When CuAl₂O₄ spinel is calculated with vdW-DF2, the unit-cell parameter a is 8.276 angstrom. In the lab, it shows a = 8.064 Å (spinel).
When cubic ScF₃ is calculated with revTPSS, the K0 is 93 GPa. When it is measured, the bulk modulus is 61 GPa (290 K, neutron powder diffraction).